First-principles data

Calculations on CdPtF₆ in R-3, #148 with GGA-PBEsol yield a volume of 13.9 Å³/atom. As measured, CdPtF6 (R-3) has a volume of 13.82 Å³/atom (diffraction). With GGA-PBE, we obtain for Ca₄SeS₃ in Pm-3m, #221 a volume of 24.4 Å³/atom. Calculations on NaCl-type barium monotelluride (at 3 GPa) with PET-OMAD-S (machine-learned potential) yield a volume of 38.6 Å³/atom. When BaTe (Fm-3m) at ambient pressure is measured, the volume is 42.62 Å³/atom (diffraction). Calculations on RuIrCuPt in P4mm, #99 with PET-OMat-S (machine-learned potential) yield a volume of 14.0 Å³/atom.